DFT-r2SCAN run on ordered Rb₀.₇₅K₀.₂₅InBiH (R3m) finished: formation energy = -0.32 eV/atom
DFT-HSE06 run on intermetallic Mn₃FePdNi₃ (P4mm) (remark: doubtful: it includes the strain energy of another functional's geometry) finished: formation energy = -0.32 eV/atom
DFT-PBEsol run on lead cadmium tin sulfide (PbCd₂SnS₄) (Pmmm) finished: formation energy = -0.48 eV/atom
DFT-HSE06 run on K5CoSeO2 (P4/mmm) (remark: doubtful: it includes the strain energy of another functional's geometry) finished: formation energy = -1.23 eV/atom
DFT (LDA) run on intermetallic MnRu₂PtNi₄ (P4/mmm) finished: formation energy = 0.09 eV/atom
DFT (LDA) run on intermetallic CaNiSn (P4/nmm) finished: formation energy = -0.54 eV/atom
DFT (LDA) run on intermetallic MnAuNiAl (Pmmm) (remark: not the ground state) finished: formation energy = -0.19 eV/atom
TPSS run on CaTiSiGeO₇ (P1) (remark: doubtful: it includes the strain energy of another functional's geometry) finished: formation energy = -2.66 eV/atom
optB88-vdW run on C14H20MnN2S10 (P-1) finished: formation energy = -0.07 eV/atom
rVV10 run on lanthanum selenide (La₃Se₄) (R-3m) finished: formation energy = -1.89 eV/atom; vs observed: La3Se4 (I-43d): formation enthalpy = -1340 kJ/mol (298 K)
DFT-PBEsol run on calcium rhodium bromide (CaRhBr₆) (R-3) finished: formation energy = -1.05 eV/atom
MACE-MPA-0 (machine-learned potential) run on intermetallic Ba₄Fe (Pm-3m) finished: formation energy = 0.36 eV/atom
DFT (LDA) run on CsO₄Cl (P4₂/nmc) (remark: doubtful: it includes the strain energy of another functional's geometry) finished: formation energy = -0.98 eV/atom; vs observed: CsO4Cl (Pnma): formation enthalpy = -443.1 kJ/mol (298 K)
DFT-HSE06 run on tin hafnium lead oxide (Sn₂HfPbO₆) (P4mm) (remark: doubtful: it includes the strain energy of another functional's geometry) finished: formation energy = -1.98 eV/atom
rev-vdW-DF2 run on LaZnPTe (R-3m) finished: formation energy = -0.88 eV/atom
DFT-r2SCAN run on La₄TiAsTe₂ (P2/m) finished: formation energy = -1.12 eV/atom
DFT-r2SCAN run on YInCu2O2Se2 (P4mm) finished: formation energy = -1.48 eV/atom
rev-vdW-DF2 run on Ta4WTe10 (R3m) (remark: doubtful: it includes the strain energy of another functional's geometry) finished: formation energy = -0.21 eV/atom
DFT-PBEsol run on barium hafnium bismuth oxide (BaHfBi₂O₈) (C2/m) finished: formation energy = -1.81 eV/atom
DFT-r2SCAN run on cadmium copper oxide (CdCu₃O₄) (Pm-3n) finished: formation energy = -0.83 eV/atom
DFT-r2SCAN run on beryllium magnesium telluride (BeMg₃Te₄) (P-4m2) finished: formation energy = -0.86 eV/atom
DFT (LDA) run on InPd4BiSb2 (P1) (remark: doubtful: it includes the strain energy of another functional's geometry) finished: formation energy = -0.36 eV/atom
r2SCAN+rVV10 run on C₁₂H₈AgN₅Se₃ (C2) (remark: doubtful: it includes the strain energy of another functional's geometry) finished: formation energy = 0.16 eV/atom
DFT-PBEsol run on intermetallic ZrFe₂Sn (Fm-3m) finished: formation energy = -0.32 eV/atom
r2SCAN+SOC run on Pt₂GeSi₂ (P6₃/mmc) finished: formation energy = -0.50 eV/atom
optB88-vdW run on gold tin antimonide (AuSn₂Sb₃) (Cm), Cm order (remark: doubtful: it includes the strain energy of another functional's geometry) finished: formation energy = 0.11 eV/atom
rev-vdW-DF2 run on P8Se11S (P1) finished: formation energy = -0.05 eV/atom
DFT-r2SCAN run on copper thallium aluminum selenide (Cu₂TlAlSe₄) (Ama2) finished: formation energy = -0.49 eV/atom
DFT-r2SCAN run on Ni₂TiO₄ (nickel orthotitanate) (Fd-3m) finished: formation energy = -2.14 eV/atom
DFT-PBEsol run on magnesium scandium tungsten oxide (Mg₂ScWO₆) (R3), R3 order with 12% unlike pairs finished: formation energy = -2.57 eV/atom
PET-OMat-S (machine-learned potential) run on intermetallic WNb₆ (I4/mmm) finished: formation energy = 0.00 eV/atom
DFT-r2SCAN run on magnesium scandium oxide (Mg₂Sc₆O) (Fm-3m) finished: formation energy = -0.72 eV/atom